We ran LDA+SOC on AuZn2 (Fm-3m) and found that its calculated band gap is 0.00 eV.
When AlB2-type VB2 (P6/mmm) is calculated with PET-MAD-S 1.6 (machine-learned potential), the energy of formation is -0.80 eV/atom. Experimentally, VB2 (P6/mmm) has a formation enthalpy of -203.9 kJ/mol (hexagonal).
We ran r2SCAN+D3(BJ) on a sheet of Ag2BrI (two layers, parallel, I over a hollow) and found that its calculated smallest direct gap is 1.660 eV.
When Sc4CoZnAlGa (R-3m, rhombohedral) (2 + 2 superlattice) is calculated with DFT (PBEsol), the density of states within about 0.4 eV of the Fermi level is 0.579 states/eV per atom, the spin polarisation near the Fermi level is 7.08 % and the largest spin moment on one atom is 0.875 μB.
When CrHfCN (I-4m2, tetragonal) (1 + 1 superlattice) is calculated with hybrid DFT (HSE06) (remark: doubtful: it includes the strain energy of another functional's geometry), the energy of formation is -0.79 eV/atom.
We ran DFT (PBEsol) on TiGeO4 (Cmmm, orthorhombic) (1 + 1 superlattice) and found that its onset of strong absorption (10 per μm) is 3.223 eV, its reflectance at 589 nm is 20.24 %, its extinction coefficient at 589 nm is 0.085 and its refractive index at 193 nm is 2.288.
We ran hybrid DFT (HSE06) on RbGaS2 (Ama2, orthorhombic) and found that its energy of formation is -1.12 eV/atom.
We ran HSE12 on In3Ga3As2Sb4 (C222, orthorhombic) (1 + 1 superlattice) and found that its density of states within about 0.4 eV of the Fermi level is 0.323 states/eV per atom.
When LaPrS2Cl2 (P4mm, tetragonal) (1 + 1 superlattice) is calculated with WC, the net moment is 0.33 μB/atom.
We ran PET-OMat-S (machine-learned potential) on PtMn2Ni2 (P4/n, tetragonal) (2 + 2 superlattice) and found that its energy of formation is -0.08 eV/atom.
We ran r2SCAN+D3(BJ) on InS (Fm-3m, cubic) and found that its density of states within about 0.4 eV of the Fermi level is 0.418 states/eV per atom.
When ScTe (P6_3/mmc, hexagonal) is calculated with PET-OMat-S (machine-learned potential), the volume is 25.6 Å³/atom. In the lab, it shows a volume of 24.71 Å³/atom (293 K, diffraction).
We ran DFT (r2SCAN) on TaMoIr4Co2 (Pm, monoclinic) (1 + 1 superlattice) and found that its volume is 13.8 Å³/atom.
When MgCdZnHgSe4 (Pm, monoclinic) (2 + 2 superlattice) is calculated with PET-OMAD-S (machine-learned potential), the bulk modulus is 51 GPa.
When Si2SnGe (P-4m2, tetragonal) (1 + 1 superlattice) is calculated with MACE-MPA-0 (machine-learned potential), the shear modulus (Hill average) is 29.95 GPa, the Young's modulus (Hill average) is 78.66 GPa, the Poisson's ratio (Hill average) is 0.313, the Vickers hardness (empirical estimate) is 4.523 GPa, the longitudinal speed of sound in a polycrystal is 5.128 km/s and the transverse speed of sound in a polycrystal is 2.675 km/s.
When 4H-SnSe2 (P6_3mc, hexagonal) is calculated with GLLB-SC, the mean electron mass is 0.34 m_e. In experiments on SnSe2 (trigonal, P-3m1), the electron mass is 0.4 m_e.
When TaNbN2 (Pbcm, orthorhombic) (2 + 2 superlattice) is calculated with DFT (PBEsol), the energy of formation is -1.29 eV/atom.
When ScGaGeTe (P2/m, monoclinic) (1 + 1 superlattice) is calculated with DFT (r2SCAN), the volume is 23.4 Å³/atom.
We ran DFT (r2SCAN) on Bi2VSbO8 (P2/c, monoclinic) (2 + 2 superlattice) and found that its mean electron mass is 1.49 m_e.
When CaLaTeSe (P4/mmm, tetragonal) (1 + 1 superlattice) is calculated with RPA@r2SCAN, the energy of formation is -1.87 eV/atom.
When YSeS (Pmmm, orthorhombic) (1 + 1 superlattice) is calculated with DFT-LDA, the onset of strong absorption (10 per μm) is 2.675 eV, the reflectance at 589 nm is 28.20 %, the refractive index at 589 nm is 3.245, the extinction coefficient at 589 nm is 0.239, the refractive index at 193 nm is 1.769 and the extinction coefficient at 193 nm is 2.094.
We ran hybrid DFT (HSE06) on HgSbAs (R3m) (remark: doubtful: it includes the strain energy of another functional's geometry) and found that its energy of formation is 0.08 eV/atom.
When BaCaSi4 (P6/mmm, hexagonal) (1 + 1 superlattice) is calculated with AM05, the density of states within about 0.4 eV of the Fermi level is 0.491 states/eV per atom.
We ran PET-MAD-S 1.6+D3(BJ) (machine-learned potential) on Ir2TeSeF2 (P3m1, trigonal) (2 + 2 superlattice) and found that its energy of formation is -0.71 eV/atom.
When BaPtGaSnGe (Aem2) (1 + 1 superlattice) is calculated with r2SCAN+SOC, the density of states within about 0.4 eV of the Fermi level is 0.343 states/eV per atom.
When TiNbAl2 (P4/mmm, tetragonal) (1 + 1 superlattice) is calculated with RPA@r2SCAN, the energy of formation is -0.37 eV/atom.
We ran DFT (PBEsol) on Y3ZnN (P4/mmm, tetragonal) and found that its volume is 20.2 Å³/atom.
We ran HSE12s on Ni2Al (I4/mcm) and found that its calculated band gap is 0.00 eV.
We ran vdW-DF-cx on Mg2Zn2SSe3 (P-421m) (2 + 2 superlattice) and found that its calculated band gap is 2.15 eV.
When TiMoS2Se2 (P3m1) is calculated with r2SCAN+rVV10, the volume is 20.0 Å³/atom.
We ran DFT (r2SCAN) on TiSnS4 (I-4, tetragonal) (1 + 1 superlattice) and found that its mean electron mass is 0.68 m_e.
When V6MoFe (Pm-3, cubic) is calculated with LAK, the density of states within about 0.4 eV of the Fermi level is 0.992 states/eV per atom.